crystal  symmetry  system  functional  result  lab value
AuCl$_{3}$  No. 14  applied [001]–[010] shear of +3%  evGW@r2SCAN  calculated smallest direct gap 4.027 eV; median energy of the optical transitions 9.115 eV  -
Be2CdHgSe4  I-42m  -  HSEsol  calculated smallest direct gap 1.974 eV  -
orthorhombic Bi2Se3  Pnma  -0.75% biaxial strain in the (001) plane  M06-HF  calculated smallest direct gap 5.997 eV  unstrained Bi2Se3 (quintuple-layer structure, R-3m): band gap = 0.3 eV (ARPES)
NaMgBiI$_{6}$  No. 149  -  MN15-L  calculated smallest direct gap 3.121 eV  -
Ga$_{3}$AsSeS$_{2}$  No. 8  -  DFT-r2SCAN  calculated smallest direct gap 0.584 eV  -
TiMo$_{2}$S$_{8}$  No. 164  pressure: 2 GPa  r2SCAN+D3(BJ)  calculated smallest direct gap 0.241 eV  -
CdBr$_{3}$  No. 5  -  DFT-HSE06  calculated smallest direct gap 3.592 eV; hole mass (harmonic mean over directions) 1.884 m_e  -
C$_{4}$H$_{6}$Cl$_{10}$Ge$_{4}$  No. 2  -  RS-DDH  calculated smallest direct gap 6.986 eV  -
Na$_{2}$BePbP$_{2}$  No. 156  -  DFT-PBEsol  calculated smallest direct gap 0.572 eV  -
Ag$_{4}$Cl$_{2}$IBr  No. 82  -  r2SCAN+rVV10  calculated smallest direct gap 1.568 eV  -
C$_{16}$H$_{4}$F$_{6}$P$_{2}$Te$_{2}$  No. 2  -  rVV10  calculated smallest direct gap 1.074 eV  -
Bi$_{2}$O$_{3}$  No. 159  under biaxial strain of -3.6% in the (0001) plane  DFT-HSE06  calculated smallest direct gap 2.257 eV  unstrained Bi2O3 (β, tetragonal, P-421c): band gap = 2.58 eV
Pb$_{2}$CdSnSe$_{2}$S$_{2}$  No. 6  under biaxial strain of +0.8% in the (100) plane  DFT-HSE06  calculated smallest direct gap 0.270 eV  -
CdZn$_{3}$O$_{4}$  No. 115  under biaxial strain of -2.25% in the (001) plane  PBE0  calculated smallest direct gap 2.455 eV; median energy of the optical transitions 9.572 eV  CdZn3O4 (alloy, P63mc): band gap = 2.46 eV (film, near-band-edge luminescence)
CdTeMoO6  P-421m  +3% uniaxial strain along [110]  PBE0  calculated smallest direct gap 5.141 eV  unstrained CdTeMoO6 (tetragonal, P-421m): band gap = 3.59 eV
Al2TiO5  Pnnm  +2% biaxial strain in the (010) plane  DFT-HSE06  calculated smallest direct gap 5.579 eV; mean in-plane stress, positive in tension 5.547 GPa  -
CaTe2O5  C2/c  -  DFT (LDA)  calculated smallest direct gap 3.175 eV  -
Sr2ZnPBi  Cmc21  at 8 GPa  DFT-HSE06  calculated smallest direct gap 0.342 eV  -
Pb$_{2}$Zn$_{3}$S$_{5}$  No. 160  -  GW (G₀W₀@r2SCAN)  calculated smallest direct gap 1.793 eV  -
GeSi3O8  P2/m  -  PBE0@PBE  calculated smallest direct gap 6.668 eV  -
kyanite (Al2SiO5)  P-1  -1.5% uniaxial strain along [010]  evGW0@r2SCAN  calculated smallest direct gap 9.306 eV  unstrained Al2SiO5 (kyanite, P-1): band gap = 9.4 eV (300 K, normal-incidence specular reflectance)
Cd4GeSiO8  P2/m  +1.6% biaxial strain in the (010) plane  GW (G₀W₀@PBE)  calculated smallest direct gap 1.513 eV  -
CsMg$_{3}$CdP$_{3}$  No. 25  -  DFT-HSE06  calculated smallest direct gap 2.114 eV  -
C$_{4}$H$_{3}$OsO$_{4}$P  No. 9  -  AK13  calculated smallest direct gap 3.399 eV  -